Simulation summary

Formula  Space group  System  Method  Remark  Result  experiment
Ti2TaMo3  Cmmm  [100] axis strained uniaxially by +1%  HSE06 hybrid DFT  -  atomic volume 16 A^3/atom  -
ordered CdSe0.5Te0.5  P-4m2  -  r2SCAN meta-GGA  -  atomic volume 32 A^3/atom  -
InAl2NSb2  Cm  -  BLYP  -  density of states within about 0.2 eV of the Fermi energy 0.254 states/eV per atom  -
PdCuNiSn2  P3m1  -  GGA-PBEsol  -  min. optical phonon freq. at Γ (imag. as negative) 82.10 cm-1  -
Al4PAsSb2  I-4  -  BEEF-vdW  -  me* 0.34 mₑ  -
ordered Ca2Se0.5S2.5  Cm  same cell size and shape as Ba4SeS5  DD-PBE0  doubtful: a control may not isolate what it is meant to, or may not be quite as described  theoretical energy band gap 3.0 eV  -
MgZnSiO4  Imma  -  GGA-PBEsol  -  compression modulus 178 GPa  -
Ga2AlPAs2  Cm  -  GGA-PBEsol  -  me* 0.09 mₑ  -
CaZn2Ge2  Fmmm  -  MN12-SX  -  theoretical energy band gap 0.0 eV  -
CaTiO3  R-3  -  GGA-PBEsol  -  atomic volume 12 A^3/atom  CaTiO3 (Pnma): volume 11.18 Å³/atom (diffraction)
KSr2O6I  R-3  -  r2SCAN meta-GGA  -  low-frequency dielectric constant 10  -
orthorhombic magnesium tin nitride  -  -  r2SCAN meta-GGA  -  maximum zone-centre phonon frequency ω_max of the modelled cell 671.1 cm-1  -
cubic BaSnO3  Pm-3m  -  WC  -  theoretical energy band gap 0.3 eV  band gap 2.95 eV (cubic perovskite, single crystal, optical transmission)
ordered In0.75Al0.25P0.25As0.75  R3m  [1-100] axis strained uniaxially by +3%  GGA-PBEsol  -  atomic volume 26 A^3/atom  -
CsSrCO3F  P-6m2  -0.75% biaxial strain parallel to (11-20)  GGA-PBEsol  -  low-frequency dielectric constant 7  -
ordered Zn0.5Cd0.5Al2O4  C2/m  -  HISS  doubtful  mh* (harmonic average over directions) 1.535 mₑ  -
La4O4TeS  Cmmm  -  r2SCAN+D4  -  low-frequency dielectric constant 35  -
TaVMoRu  P4mm  +1.5% biaxial (100) strain at constant perpendicular cell length  HSE06 hybrid DFT  -  density of states within about 0.2 eV of the Fermi energy 0.252 states/eV per atom; mean Fermi velocity ⟨vF⟩ 4.608 10⁵ m/s; strain energy Es 12.92 meV/atom; mean biaxial stress (tension positive) 8.953 GPa  -
Ba2LaNbO6  C2/m  [100] axis strained uniaxially by -1%  HSE06 hybrid DFT  -  atomic volume 16 A^3/atom  unstrained Ba2LaNbO6 (C2/m): volume 16.10 Å³/atom (diffraction)
TiTaNi2Si2  Amm2  -  r2SCAN meta-GGA  -  density of states within about 0.2 eV of the Fermi energy 0.557 states/eV per atom  -
GaAl3N3Sb  Amm2  -  GGA-PBEsol  -  density of states within about 0.2 eV of the Fermi energy 0.148 states/eV per atom  -
CaMgAg4Se8  I-4  -  r2SCAN meta-GGA  -  atomic volume 23 A^3/atom  -
Ba2SrSi6  R-3  -  TM  -  density of states within about 0.4 eV of the Fermi energy 0.328 states/eV per atom; alloy formation enthalpy from the P-3m1 parent compounds BaSi2 and SrSi2 6.706 meV/atom  -
CoAsO4  C2/m  -2.4% biaxial strain in the (100) plane  HISS  -  theoretical minimum direct energy gap 5.899 eV  -
Mg2YSbO6  R-3  -  SevenNet-l3i5 (machine-learned potential)  without LO-TO splitting  highest optical phonon frequency at Γ 662 cm-1  -
chalcopyrite zinc tin phosphide  I-42d  -  GGA-PBEsol  -  cell length a 5.623 Å; length of lattice vector c 11.29 Å; density 4.580 g/cc; average distance from each atom to its closest neighbor 2.401 Å  a = 5.658, c = 11.29 Å (powder XRD), density 4.527 g/cm³ (chalcopyrite, X-ray)
NiAs-type scandium monotelluride  -  -  SCAN  doubtful  mean Fermi velocity ⟨vF⟩ 3.020 10⁵ m/s  -
In3AlSbAs3  Amm2  -  GGA-PBEsol  -  ΔHf -0.2 eV per atom  -
CaLa2Co2  P2/m  -  HSE06 hybrid DFT  doubtful: this method may have relaxed the cell to another structure than the given one  density of states within about 0.4 eV of the Fermi energy 0.575 states/eV per atom; maximum zone-centre phonon frequency ω_max of the modelled cell 253.9 cm-1  -
B5P2AsBi2  C2  at a pressure of 10 GPa  PBEsol+D3(BJ)  -  atomic volume 14 A^3/atom  -
WTlOI4  C2/m  -  rVV10  -  atomic volume 32 A^3/atom  -
Sn2O  P-3m1  -  HSE06 hybrid DFT  -  min. optical phonon freq. at Γ (imag. as negative) -191.4 cm-1  -